Simulation summary

When PdAuSn (I4mm) is calculated with PBEsol, the volume is 18 Å³/atom.

We ran PBEsol on Cd3HgTe4 (P-4m2, No. 115) and found that its density is 6.342 g/cm³, its mean distance to the nearest neighbour is 2.813 Å, its lattice constant a is 4.600 Å, its lattice constant c is 12.97 Å and its mean distance from the Hg site to its 4 nearest neighbours is 2.819 Å.

We ran HSEsol+SOC on AlNb2C2 (Immm, No. 71) and found that its calculated band gap is 0.0 eV.

We ran PBEsol on KSbO2 (C2/c, No. 15) and found that its lowest optical phonon at the zone centre (negative if imaginary) is 62.02 cm⁻¹, its mean lattice thermal conductivity at 300 K is 1.665 W/(m K) and its mean lattice thermal conductivity at 300 K with a single isotope of each element is 1.668 W/(m K).

We ran HSE06 on GaAlN2 (P4/mmm, No. 123) (uniaxial strain ε = -3% along [100]) and found that its calculated smallest direct gap is 3.854 eV.

We ran DD-r2SCANH+SOC on CdSn2O5 (Cmcm) (on the lattice of ZnSn2O5) and found that its calculated band gap is 3.8 eV.

We ran optB88-vdW on PtSSe (R-3m, No. 166) and found that its calculated band gap is 0.2 eV.

We ran r²SCAN on NaSr2O6I (Fm-3m, No. 225) and found that its formation energy is -2.0 eV/atom.

When Sn3Pb3Si2 (P3m1) (+1% biaxial strain in the (0001) plane) is calculated with r²SCAN, the density of states within about 0.2 eV of the Fermi level is 0.175 states/eV per atom, the energy relative to the unstrained cell is 1.474 meV/atom and the mean in-plane stress, positive in tension is 0.792 GPa.

We ran OFR2 on WMo3N4 (Cmm2, No. 35) and found that its density of states within about 0.2 eV of the Fermi level is 0.554 states/eV per atom.

We ran PET-OMat-S (machine-learned potential) on Ag3Cd (Pm-3m) and found that its lowest optical phonon at the zone centre (negative if imaginary) is 95.72 cm⁻¹.

We ran PBEsol on Hg2InAlBr4 (P1, No. 1) (keeping the Hg2InAlCl4 lattice) and found that its lowest optical phonon at the zone centre (negative if imaginary) is 14.71 cm⁻¹.

When Cd4ZnS4Se (R3m, No. 160) (ε_biax = +2.4% in the (0001) plane) is calculated with PBEsol, the energy relative to the unstrained cell is 8.840 meV/atom and the mean in-plane stress, positive in tension is 2.404 GPa.

We ran AM05 on Na2LiRhH6 (P-3m1, No. 164) (+1.6% biaxial strain parallel to (0001), zero out-of-plane strain) and found that its lowest optical phonon at the zone centre (negative if imaginary) is 109.1 cm⁻¹.

When NbGe2 (I4/mmm, No. 139) is calculated with HSE06, the density of states within about 0.2 eV of the Fermi level is 0.240 states/eV per atom and the mean Fermi velocity is 9.019 10⁵ m/s.

We ran RS-DDH on GaBrI2 (Cm) (on the lattice of AlBrI2) and found that its calculated band gap is 3.6 eV.

When Ti5Ta (P-1, No. 2) is calculated with SevenNet-l3i5 (machine-learned potential), the shear modulus (Hill average) is 10.78 GPa, the Young's modulus (Hill average) is 31.33 GPa, the Poisson's ratio (Hill average) is 0.453, the longitudinal speed of sound in a polycrystal is 4.343 km/s, the transverse speed of sound in a polycrystal is 1.270 km/s and the elastic Debye temperature is 166.3 K.

We ran Stillinger-Weber (force field) on Zn2SSe (I-42d) (+0.5% biaxial strain in the (110) plane) and found that its volume is 22 Å³/atom.

We ran HSE06 on Ca2SiGeO6 (Pmc21, No. 26) and found that its calculated band gap is 5.8 eV.

When In3AsS2 (Immm, No. 71) is calculated with PBEsol, the elastic Debye temperature is 270.9 K.

We ran SCAN+rVV10 on Ge3S5Se (Cm, No. 8) (ε_biax = +3% in the (001) plane) and found that its volume is 21 Å³/atom.

We ran LDA on Ba2CaC3N6 (C2/m, No. 12) and found that its formation energy is -1.0 eV/atom.

When TaWMo2S8 (P3m1, No. 156) (ε_biax = +1% in the (0001) plane) is calculated with LAK, the density of states within about 0.4 eV of the Fermi level is 0.175 states/eV per atom.

When Zn2SiO4 (I-42m, No. 121) is calculated with rigid-ion Morse (force field), the volume is 12 Å³/atom. Experimentally, Zn2SiO4 (R-3) has a volume of 12.52 Å³/atom (diffraction).

We ran revPBE0 on Sn3GeTe4 (Pm-3m) and found that its volume is 31 Å³/atom.

We ran PBEsol on MgHg5S3Se3 (P3m1, No. 156) and found that its calculated band gap is 0.0 eV.

When HfSe2Br2 (C2/m, No. 12) is calculated with r2SCAN+D3(BJ)-ATM (remark: doubtful), the hole mass (harmonic mean over directions) is 1.638 m_e.

When Ba3Au2Cd2As4 (P-3m1) is calculated with PBEsol, the volume is 27 Å³/atom.

We ran PET-OMat-S (machine-learned potential) on Mo3Cr5 (P4/mmm, No. 123) and found that its elastic constant C44 is 83.10 GPa, its Poisson's ratio (Hill average) is 0.305, its longitudinal speed of sound in a polycrystal is 6.503 km/s, its transverse speed of sound in a polycrystal is 3.445 km/s and its elastic Debye temperature is 484.8 K.

When NbMoRh2Pt2Zn2 (C222, No. 21) is calculated with PBEsol, the elastic Debye temperature is 343.5 K.

We ran r²SCAN on RbK2TeH (P4/mmm, No. 123) and found that its static dielectric constant is 11.

We ran r²SCAN on Al4NP2As (P-4m2) and found that its lowest optical phonon at the zone centre (negative if imaginary) is 96.35 cm⁻¹.